ScMgNiZn in F-43m / r2SCAN / shear modulus: 45.2 GPa / Young's modulus: 116 GPa / Poisson ratio: 0.28 / density: 5.01 g/cm³ / hydrostatic bulk modulus: 89.6 GPa / universal anisotropy index: 0.81
CrN in I41md / r2SCAN / shear modulus: 211 GPa / Young's modulus: 485 GPa / Poisson ratio: 0.15 / density: 6.64 g/cm³ / hydrostatic bulk modulus: 229 GPa / universal anisotropy index: 0.28 [measured: CrN (B1-NaCl, Fm-3m): Young's modulus = 400 GPa; CrN (Fm-3m): Poisson's ratio = 0.22 (film); CrN (Pnma): bulk modulus = 262 GPa (powder, 295 K, synchrotron XRD in a diamond-anvil cell); CrN (cubic, Fm-3m): density = 6.14 g/cm³ (theoretical density)]
zircon erbium orthovanadate / r2SCAN / shear modulus: 57.5 GPa / Young's modulus: 153 GPa / Poisson ratio: 0.33 / density: 6.03 g/cm³ / hydrostatic bulk modulus: 148 GPa / universal anisotropy index: 2.2 [measured: bulk modulus = 134 GPa (single crystal, single-crystal XRD in helium)]
BaIn3Ga in Cmcm / r2SCAN / shear modulus: 24.0 GPa / Young's modulus: 60.8 GPa / Poisson ratio: 0.27 / density: 6.52 g/cm³ / hydrostatic bulk modulus: 43.1 GPa / universal anisotropy index: 0.17
Y2Ir12P7 in P-3 / r2SCAN / shear modulus: 61.9 GPa / Young's modulus: 171 GPa / Poisson ratio: 0.38 / density: 14.4 g/cm³ / hydrostatic bulk modulus: 237 GPa / universal anisotropy index: 1.5
BaGe6N8 in Imm2 / r2SCAN / shear modulus: 79.1 GPa / Young's modulus: 197 GPa / Poisson ratio: 0.25 / density: 5.48 g/cm³ / hydrostatic bulk modulus: 130 GPa / universal anisotropy index: 0.33
Ag4Sn in I4/m / r2SCAN / shear modulus: 22.8 GPa / Young's modulus: 63.2 GPa / Poisson ratio: 0.39 / density: 9.89 g/cm³ / hydrostatic bulk modulus: 92.3 GPa / universal anisotropy index: 2.1 [measured: Ag4Sn (Mg type (hP2), P63/mmc): density = 10 g/cm³]
Ca3PCl3 in Pm-3m / r²SCAN+rVV10 / shear modulus: 30.9 GPa / Young's modulus: 75.7 GPa / Poisson ratio: 0.22 / density: 2.37 g/cm³ / hydrostatic bulk modulus: 45.6 GPa / universal anisotropy index: 0.67
Ca3ZrNb2N6 in C2/m / r2SCAN / shear modulus: 143 GPa / Young's modulus: 344 GPa / Poisson ratio: 0.21 / density: 5.35 g/cm³ / hydrostatic bulk modulus: 195 GPa / universal anisotropy index: 0.06
Cu2InTe3 in Cc / r²SCAN+rVV10 / shear modulus: 17.2 GPa / Young's modulus: 46.7 GPa / Poisson ratio: 0.36 / density: 6.21 g/cm³ / hydrostatic bulk modulus: 56.1 GPa / universal anisotropy index: 0.89
scandium(III) telluride in R-3m / r²SCAN+rVV10 / shear modulus: 19.7 GPa / Young's modulus: 48.5 GPa / Poisson ratio: 0.23 / density: 5.24 g/cm³ / hydrostatic bulk modulus: 28.6 GPa / universal anisotropy index: 1.1 [measured: Sc2Te3 (hexagonal): density = 5.29 g/cm³ (298 K)]
NiPtZn2 in I4/mmm / r2SCAN / shear modulus: 61.7 GPa / Young's modulus: 166 GPa / Poisson ratio: 0.35 / density: 12.3 g/cm³ / hydrostatic bulk modulus: 182 GPa / universal anisotropy index: 1.5
Ti2Ni9Zn in P4/mmm / r2SCAN / shear modulus: 99.7 GPa / Young's modulus: 258 GPa / Poisson ratio: 0.29 / density: 8.48 g/cm³ / hydrostatic bulk modulus: 207 GPa / universal anisotropy index: 0.74
Hf6GaSn2 in P-62m / r2SCAN / shear modulus: 70.5 GPa / Young's modulus: 178 GPa / Poisson ratio: 0.26 / density: 11.9 g/cm³ / hydrostatic bulk modulus: 123 GPa / universal anisotropy index: 0.29
C4H4CdN6S4 in C2/c / r²SCAN+rVV10 / shear modulus: 6.3 GPa / Young's modulus: 17.3 GPa / Poisson ratio: 0.36 / density: 2.44 g/cm³ / hydrostatic bulk modulus: 20.2 GPa / universal anisotropy index: 3.1
bismuth telluride chloride in P6_3mc / r²SCAN+rVV10 / shear modulus: 12.7 GPa / Young's modulus: 32.4 GPa / Poisson ratio: 0.27 / density: 6.23 g/cm³ / hydrostatic bulk modulus: 21.4 GPa / universal anisotropy index: 0.75 [measured: bulk modulus = 29 GPa (hexagonal layered low-pressure phase, high-pressure powder XRD)]